Calculated properties

Sr2InTaO6 in P21/c; DFT-HSE06; computed energy band gap: 5.88 eV; vs measured: band gap = 3.84 eV (powder, diffuse reflectance)
Sc₂Ta₃Ge₄(100) slab in P2₁/c, No. 14; DFT-r2SCAN; E_surf: 1.16 J/m2
Ga₃Ge in Fm-3m, No. 225; DFT-r2SCAN; magnetic moment per atom: 0.00 μ_B/atom
SrZn₂Te₃ in Cc, No. 9; r²SCAN+rVV10; magnetic moment per atom: 0.00 μ_B/atom
Th₄SiS₃ in I4/mmm, No. 139; r²SCAN+rVV10; modulus of rigidity (G): 46 GPa; E: 121 GPa
CrB-type YGe in Cmcm, (101) surface; DFT-r2SCAN; work function φ: 3.66 eV
Tb7CoI12 in R-3; r²SCAN+rVV10; mass density: 6.15 g/cm^3; decomposition energy ΔE_d (compound minus competing phases): -10 meV atom⁻¹
CaTh(AsO4)2 in I-4m2; DFT-HSE06; computed smallest valence-to-conduction band separation at the same k-point: 6.06 eV